crystal, symmetry, system, theory, computed electronic band gap [eV], lab value
ordered Sn0.5Ge0.5Te2, I-4, -, DFT (LDA), 0.00, -
AgCu9(101) surface, P4/m, 12.2 Å thick layer, hybrid DFT (HSE06), 0.00, -
K2YO6I(110) surface, Fm-3m, 11.6 Å thick layer, hybrid DFT (HSE06), 3.48, -
MoO2Cl2, Pmc21, "2D form, thickness of 2 layers", HISS+SOC, 3.70, -
Rh4NiSi2, R-3m, -, DFT (r2SCAN), 0.00, -
La3CSb, Pm-3m, -, hybrid DFT (HSE06), 0.00, -
Li2MgTiO4(100) surface, I-4m2, 10.1 Å thick layer, WC, 1.93, -
La2AsSe, C2/c, -, optPBE-vdW, 0.00, -
VRh3(0001) surface, P63/mmc, 8.5 Å thick layer, r²SCAN+rVV10, 0.00, -
ordered Ga0.5Al0.5N, Pca21, -, HSE06@PBE, 4.35, -
Zr4CuGa, P4/mcc, -, hybrid DFT (HSE06), 0.00, -
ZrPdIn2(110) surface, P4/mmm, 4.5 Å thick layer, HISS, 0.00, -
Sr2Ag2In, C2/c, "(100) surface, 10.3 Å film", r²SCAN+rVV10, 0.00, -
alpha-Li2IrO3, C2/m, "(010) surface, 12.6 Å film", DFT (r2SCAN), 0.20, bulk Li2IrO3 (C2/m): band gap = 0.34 eV (optical conductivity onset)
Au3Sn2Sb(100) surface, C2/c, 10.2 Å thick layer, hybrid DFT (HSE06), 0.00, -
IrPt(10-11) surface, R-3m, 9.5 Å thick layer, DFT (r2SCAN), 0.00, -